CaFeOSe (Pnma), V_Ca^{0}, periodic cell with 32 atoms / DD-r2SCANH / calculated max. energy gap near E_F: 0.690 eV / calculated energy separation between the highest filled and lowest empty states: 0.690 eV / total spin magnetic moment of the cell: 0.000 μB / maximum local spin moment: 3.667 μB; vs measured: CaFeOSe (Pnma): optical gap = 1.83 eV (taking the gap as indirect, at room temperature, by optical absorption, on a single crystal)